DFT results

At the r2SCAN+D4 level, HfNiSn half-Heusler shows an atomic volume of 18.6 Å³ per atom. Experimentally, it has a volume of 18.76 Å³/atom (diffraction).